Simulation summary

formula, space group, system, method, remark, result, lab value
Mn4BiSb3, #25, -, DFT (r2SCAN), -, computed band gap 0.00 eV, -
Ag2HgSnSe4, I-4, -, r2SCAN+rVV10, -, net magnetic moment 0.00 μB per atom, -
KCaF3, Pnma, -, DFT (r2SCAN), -, density 2.73 g/cm³; energy above competing phases 1 meV/atom; cohesive energy 4.83 eV/atom, "KCaF3 (Pnma): density 2.67 g/cm³ (single crystal, laser host, lightly Yb-doped)"
post-perovskite sodium nickel trifluoride, -, -, r2SCAN+U, -, largest atomic moment 1.74 μB; magnetisation 0.00 T; lead of parallel spins over the best other order -8 meV per magnetic atom, "NaNiF3 (perovskite, Pnma): ordered moment 2.2 μB (for Ni, neutron diffraction); NaNiF3 (phase not stated): saturation moment per atom 0.0118 μB (in a saturating field, 77 K, weak ferromagnetic moment of canted antiferromagnet)"
CuB5S4, #82, -, DFT (PBE), -, computed band gap 1.53 eV, -
LiAgIn2Te4, #121, -, DFT (r2SCAN), -, net magnetic moment 0.00 μB per atom, -
Nb3C2N, P63/mcm, -, DFT (r2SCAN), -, formation energy -0.81 eV per atom, -
Ca2CoSiO6, #14, -, r2SCAN+U, -, volume 9.7 Å³ per atom, -
NiTa3S6, #182, -, r2SCANh, -, volume 17.4 Å³ per atom, -
MnTeO4, #109, -, r2SCAN+U, -, volume 11.7 Å³ per atom, -
NaCu3Te2, R-3m, -, hybrid DFT (HSE06), -, computed band gap 1.14 eV, -
ZrNbN3, #148, -, DD-r2SCANH with spin-orbit coupling, -, excess of the least direct gap over the band gap by DD-r2SCANH 0.13 eV, -
L12 Pd3Sn, #221, -, DFT (r2SCAN), -, density 11.35 g/cm³; energy above competing phases -41 meV/atom; cohesive energy 4.39 eV/atom; states at Fermi level 0.21 per eV per atom, -
LiAlCr4O8, #216, -, r2SCAN+U, -, formation energy -2.57 eV per atom, -
V2Si2B2O8(BO3), R32, -, DFT (PBE), -, volume 9.8 Å³ per atom, -
CsRbLu2O4, #62, -, "r2SCAN+U, at the excited state's structure", -, depth of Eu²⁺'s 5d level below the conduction band 1.13 eV, -
K3Mn2Br7, P63, -, r2SCAN+U+rVV10, the magnetic order is undecided, largest atomic moment 4.56 μB; magnetisation 0.15 T; lead of parallel spins over the best other order -7 meV per magnetic atom, -
TlBS3, #14, -, DFT (r2SCAN), -, net magnetic moment 0.00 μB per atom, -
VPdBe, Pnma, -, DFT (r2SCAN), -, net magnetic moment 0.00 μB per atom, -
BaRh2O4, #12, no spin, DFT (r2SCAN), -, volume 14.5 Å³ per atom, -
Mn2Ga2S5, #164, -, DFT (PBE), -, density 3.54 g/cm³; energy above competing phases 37 meV/atom; cohesive energy 3.77 eV/atom, density 3.73 g/cm³ (trigonal)
In, I4/mmm, -, DFT (r2SCAN), -, density 7.25 g/cm³; energy above competing phases 0 meV/atom; cohesive energy 2.40 eV/atom; states at Fermi level 0.41 per eV per atom, "density 7.289 g/cm³ (293 K), cohesive energy 244 kJ/mol (heat of atomization at 298 K)"
ZnTe, Cmcm, -, r2SCAN+rVV10, -, density 6.60 g/cm³; energy above competing phases 271 meV/atom; cohesive energy 2.36 eV/atom; states at Fermi level 0.26 per eV per atom, "ZnTe (F-43m): density 5.72 g/cm³, cohesive energy 2.25 eV per atom (298 K)"
Hf2GeO6, P-1, -, DFT (r2SCAN), -, shear modulus 81.1 GPa; Young's modulus 209 GPa, -
Li4BN2H, #71, no spin, DFT (r2SCAN), -, volume 9.3 Å³ per atom, -
NaNiS2, #160, -, DFT (r2SCAN), -, net magnetic moment 0.25 μB per atom, -
SrAlSnH, #156, -, DFT (r2SCAN), -, density 4.34 g/cm³; energy above competing phases -65 meV/atom; cohesive energy 3.29 eV/atom, -
TeOF2, #29, -, r2SCAN+D4, -, density 4.66 g/cm³; energy above competing phases 66 meV/atom, -
cupric bromide, #12, -, DFT (r2SCAN), -, largest atomic moment 0.48 μB; magnetisation 0.00 T; lead of parallel spins over the best other order -24 meV per magnetic atom, "ordered moment 0.39 μB (for Cu, 1.8 K, neutron powder diffraction)"
Co3Fe2F15, P-1, -, r2SCAN+U, -, formation energy -2.32 eV per atom, -
LuWN3, #161, -, r2SCAN+rVV10, -, density 11.15 g/cm³; energy above competing phases 14 meV/atom; cohesive energy 6.68 eV/atom, -
Fe2HfO4, #88, -, DFT (r2SCAN), -, shear modulus 59 GPa; Young's modulus 161 GPa, -